With LDA, we obtain for CoCuAl (I4mm) a computed VBM–CBM gap of 0.00 eV.
Calculations on the (110) surface of CrSi2 (I4/mmm) (10.9 Å film) with PW91 (remark: doubtful) yield a computed VBM–CBM gap of 0.00 eV. As measured, bulk CrSi2 (P6222) has a band gap of 0.35 eV.
Calculations on ReSTe(001) (F-43m) (5.1 Å film) with SCAN yield a computed VBM–CBM gap of 0.00 eV.
Calculations on InAlP2(11-20) (R3m) (8.0 Å film) with HSE06 yield a computed VBM–CBM gap of 2.11 eV. When Al0.5In0.5P (alloy, F-43m) is measured, the smallest direct gap is 2.61 eV (film, 6e+17 carriers per cm³, p-type cladding layer in laser structure, photoreflectance).
With HSE06@PBE, we obtain for Pb2Si3C5(100) (C2) (15.0 Å film) a computed VBM–CBM gap of 1.43 eV.
With r2SCAN, we obtain for Sn3Ge4Si3 (Cm) a computed VBM–CBM gap of 0.00 eV.
Calculations on a (10-10) slab of PdCrSb2 (about 7 Å thick) with PBEsol yield a computed VBM–CBM gap of 0.00 eV.
With HSE06@PBE, we obtain for SiGe(10-10) (R-3m) (5.7 Å film, hydrogen-capped) a computed VBM–CBM gap of 2.34 eV. As measured, Si0.5Ge0.5 (alloy, amorphous) has an optical gap of 1.43 eV (film, hydrogenated a-Si,Ge:H, about 50 at.% Ge, magnetron sputtered, Tauc plot).
Calculations on an isolated sheet of 2H-WS2 (P63/mmc) (2 layers) with r²SCAN+rVV10 yield a computed VBM–CBM gap of 1.56 eV. When WS2 (P63/mmc) is measured, the optical gap is 2.1 eV (monolayer).
Calculations on the (110) surface of ScHfCo2 (Fm-3m) (8.9 Å film) with BLYP yield a computed VBM–CBM gap of 0.00 eV.
Calculations on Ga5PAs4(11-20) (R3m) (4.0 Å film) with WC yield a computed VBM–CBM gap of 1.65 eV. When bulk Ga5PAs4 (alloy, F-43m) is measured, the band gap is 1.62 eV (300 K).
With r²SCANh, we obtain for HfWO5 (Pm) a computed VBM–CBM gap of 2.57 eV.
With PBE0@PBE, we obtain for GeSi5 (Imm2) a computed VBM–CBM gap of 1.68 eV.
Calculations on Ga5P4As(010) (Cm) (3.9 Å film) with PBEsol yield a computed VBM–CBM gap of 1.71 eV. Measurements on bulk Ga5P4As (alloy, F-43m) find a band gap of 2.2 eV (300 K).
With HSE06@PBE, we obtain for a sheet of 2H-MoTe2 (P63/mmc) (3 layers) a computed VBM–CBM gap of 1.24 eV. In the lab, MoTe2 (P63/mmc) shows an optical gap of 1.1 eV (monolayer, direct).
Calculations on NaZnSb (P4/nmm) with LDA (VWN) yield a computed VBM–CBM gap of 0.00 eV.
Calculations on KCrS2(11-20) (R-3m) (5.4 Å film) with LDA yield a computed VBM–CBM gap of 0.00 eV.
Calculations on an isolated sheet of O1-NiO2 (2 layers) with HSE03 yield a computed VBM–CBM gap of 2.43 eV.
With HSE06@PBE, we obtain for Rb3NaF4 (Pm-3m) a computed VBM–CBM gap of 7.15 eV.
Calculations on Al4PAsSb2 (Cm) with HSE06 yield a computed VBM–CBM gap of 1.15 eV.
With PBE, we obtain for SnSi2O6 (C2) a computed VBM–CBM gap of 3.28 eV.
With PBE, we obtain for a (100) slab of SnGeSiN4 (about 14 Å thick (on the ordered crystal's own axes), with Pb for the outermost Sn) (remark: doubtful: so small a gap may close between the k-points) a computed VBM–CBM gap of 0.03 eV.
With HSE06@PBE, we obtain for Ge3Sn3N8 (Pm) a computed VBM–CBM gap of 1.74 eV.
With r2SCAN, we obtain for TiTaNbC3(010) (Imm2) (8.8 Å film) a computed VBM–CBM gap of 0.00 eV.
Calculations on an isolated sheet of Hf3Se5Te with HSE06 yield a computed VBM–CBM gap of 0.85 eV.
With AM05, we obtain for HfSiC2 (Cm) a computed VBM–CBM gap of 0.66 eV.
Calculations on Cd3SeTe2(100) (I-4m2) (9.0 Å film) with HSE06@PBE yield a computed VBM–CBM gap of 2.01 eV.
Calculations on PbSnSSe(11-20) (R3m) (6.4 Å film) with HSE06@PBE yield a computed VBM–CBM gap of 0.83 eV.
With RPBE, we obtain for SnGe(0001) (R-3m) (21.2 Å film, hydrogen-capped) (remark: doubtful: the gap is so narrow that the bands may be crossed or inverted) a computed VBM–CBM gap of 0.11 eV.
With LDA, we obtain for a (110) slab of RuIr (about 8 Å thick ({100} on the underlying cubic axes), with Ge for the outermost Ir) a computed VBM–CBM gap of 0.00 eV.
Calculations on Sb4SeS3I4 (Pm) with LDA yield a computed VBM–CBM gap of 1.29 eV.
With PBEsol, we obtain for Sc2InN3(10-10) (P-3m1) (11.3 Å film) a computed VBM–CBM gap of 0.35 eV.